Simulation summary

- Lu (Fm-3m): revTPSS cell volume per atom 27.9 Å^3/atom; vs lab value: Lu (P63/mmc): volume 29.69 Å³/atom (diffraction)
- bismuth antimonide (R3m): SCAN cell volume per atom 32.5 Å^3/atom
- As2NbP2W (Cm), -3% uniaxial strain along [001]: r2SCAN cell volume per atom 16.4 Å^3/atom
- LaMnSi2 (Cmcm), +1.2% biaxial strain in the (100) plane: SevenNet-l3i5 (machine-learned potential) cell volume per atom 18.8 Å^3/atom; vs lab value: unstrained LaMnSi2 (Cmcm): volume 18.86 Å³/atom (293 K, diffraction)
- cubic HfO2 (Fm-3m), at 12 GPa: PBEsol cell volume per atom 10.1 Å^3/atom; vs lab value: HfO2 (Fm-3m) at ambient pressure: volume 11.15 Å³/atom (diffraction)
- Ba3O9Pb2Ta (P4/mmm): SevenNet-l3i5 (machine-learned potential) cell volume per atom 16.2 Å^3/atom
- PZT 50/50 (Pmm2): LDA cell volume per atom 13.2 Å^3/atom
- beta-Si3N4 (P63/m), -0.5% biaxial strain in the (10-10) plane: PET-MAD-S 1.6 (machine-learned potential) cell volume per atom 10.3 Å^3/atom; vs lab value: unstrained Si3N4 (P63/m): volume 10.40 Å³/atom (295 K, diffraction)
- Cu4NiZn5 (P4/mmm), -0.8% biaxial strain in the (001) plane: PBE cell volume per atom 12.9 Å^3/atom
- AsB4NSb2 (R3m): LDA cell volume per atom 13.8 Å^3/atom
- Al4As2GaP3 (Imm2), +3% biaxial strain in the (001) plane: CHGNet 0.3.0 (machine-learned potential) cell volume per atom 22.0 Å^3/atom
- As2ScB3N6 (P3m1), at 8 GPa: PBE+D3(BJ) cell volume per atom 9.9 Å^3/atom